DFT results

When a 2D form of Ga2Te5 in Cmc2_1 (2 layers) is calculated with HSE06+D3, the calculated E_g^dir is 1.478 eV. Experiment gives Ga2Te5 (I4/m) a smallest direct gap of 1.36 eV (film, optical absorption corrected for scattering).
We ran HSE06 on the (11-20) surface of NaCd4P3 in R-3m (4.3 Å film) and found that its calculated E_g^dir is 1.241 eV.
When the (001) facet of orthorhombic PbCaO3 (5.7 Å film) is calculated with HISS, the calculated E_g^dir is 2.800 eV.
When the (010) facet of Zn4CdS2Te3 in Cm (6.2 Å film) is calculated with HSE06, the calculated E_g^dir is 2.778 eV.
When the (010) surface of Ga6P2As3Sb in Cm (6.0 Å film) is calculated with LDA, the calculated E_g^dir is 1.156 eV.
We ran PBEsol on the (100) facet of HgAg2SI2 in Cmc2_1 (13.6 Å film) and found that its calculated E_g^dir is 1.273 eV.
We ran PBEsol on the (100) facet of NbRb2O3F in I4mm (6.0 Å film) and found that its calculated E_g^dir is 1.664 eV.
We ran HISS on the (001) facet of CrSr2N3 in P-1 (18.1 Å film) and found that its calculated E_g^dir is 2.752 eV.
We ran HSE06+D3 on a sheet of NbS3-I in P-1 (1 layer) and found that its calculated E_g^dir is 1.633 eV. When bulk NbS3 (type II, P21/m) is measured, the band gap is 0.38 eV (Peierls gap 2Δ of the charge-density-wave state).
When the (100) facet of Ag3AsS4 in Pmn2_1 (3.9 Å film) is calculated with HISS, the calculated E_g^dir is 3.229 eV.
We ran HSE06 on the (100) surface of BaMgS2 in Pnma (10.7 Å film) and found that its calculated E_g^dir is 2.506 eV.
We ran HSE06 on a (11-20) film of LiSn3BiTe5 (about 9 Å thick (on the ordered crystal's own axes), with Pb for the outermost Sn) and found that its calculated E_g^dir is 0.925 eV.
We ran LDA on the (010) facet of Pb5SSe3Te in Cm (6.5 Å film) and found that its calculated E_g^dir is 0.868 eV.
We ran HSE12s on ZnIn4P4S in R3m and found that its calculated E_g^dir is 1.405 eV.
When the (11-20) facet of AuRbTe in P6_3/mmc (7.0 Å film) is calculated with MGGAC, the calculated E_g^dir is 2.335 eV.
When Sr3NaSb2H in Immm is calculated with HSE06, the calculated E_g^dir is 1.617 eV and the m_h* (harmonic average over directions) is 0.406 m0.